DFT results

Compound	Space group	System	Theory	Remark	V/N [A^3/atom]	lab value
Y3GaO6	Cmc21	at 8 GPa	N12	-	12.3	-
hexagonal YTeF	P-6m2	-	r²SCAN	-	21.1	-
monoclinic Cu2HgGeS2Te2	C2	(010) plane strained biaxially by +2%	GGA-PBEsol	-	23.7	-
orthorhombic Ga5P3As2	Imm2	-	GFN1-xTB (tight binding)	-	23.1	-
tetragonal KAg2PTe4	I-42m	-	HSE	-	32.9	-
trigonal FrCsAg2Te2	P-3m1	-	r2SCANh	-	38.3	-
trigonal Ag3Te2	P-3m1	-	rMS-RPBEl	-	24.2	-
rhombohedral RuIr3O8	R-3	-	GGA-PBEsol	-	9.5	-
cubic Mn3Ir	Pm-3n	-	SevenNet-0 (machine-learned potential)	not the ground state	13.3	-
tetragonal Ti3TaIn2	P4/mmm	at 5 GPa	HSE	-	17.8	-
cubic Ca4H5F3	P-43m	-	MS2	-	13.4	-
B20 nickel monosilicide	-	-2.4% [111] uniaxial strain	AM05	-	11.0	unstrained NiSi (Pnma): volume = 12.15 Å³/atom (diffraction)
tetragonal LaYV2O8	I-4m2	-	r²SCAN	-	14.3	-
trigonal In3Al3PSb5	P3m1	-	MS-PBEl	-	31.0	-
orthorhombic PbZn3S2Se2	Cmm2	-	PBEsol+D3	-	22.4	-
AuIn5	P4/mmm	-	r²SCAN	-	24.4	-
Sn5CdSe6	C2/m	-	GGA-PBEsol	-	25.8	-
rhombohedral lanthanum iron oxide	R-3c	-	r²SCAN	-	12.2	LaFeO3 (Pnma): volume = 12.14 Å³/atom (275 K, diffraction)
monoclinic YFAt2	Cm	-	BEEF-vdW	-	32.6	-
FrPdH	Cmcm	-	r2SCAN+rVV10	-	26.5	-
orthorhombic HfPtGe	Pnma	-	r²SCAN	-	16.8	-
rhombohedral Ba2GaAl	R3m	(0001) plane strained biaxially by +1.5%	PET-OMat-S (machine-learned potential)	-	42.0	-
triclinic CuAgAl2C2O2Cl8	P1	-1.5% [010] uniaxial strain	r2SCAN+D3(BJ)	-	23.5	-
trigonal Ge2SSe2Te	P3m1	-	BEEF-vdW	-	25.3	-
tetragonal Hf2GeN4	I-42d	-	GGA-PBEsol	-	12.6	-
triclinic TaMoW8	P-1	-	r2SCAN+SOC	-	16.1	-
monoclinic Cu2CoCrO4	C2/m	(001) plane strained biaxially by -1.2%	GGA-PBEsol	-	9.9	-
orthorhombic TaWNb4	Cmmm	-	GGA-PBEsol	-	17.2	-
BeZnTe2	Pmn21	+1.2% uniaxial strain along [001]	r²SCAN	-	25.6	-
tetragonal Ba2Ga	I4/mcm	-	LDA	-	39.3	-
monoclinic Sc2AlGaN4	C2/m	-	PET-OMat-S (machine-learned potential)	-	10.3	-
trigonal LaPtSbO6	P312	(0001) plane strained biaxially by +1.6%	GGA-PBEsol	-	14.0	-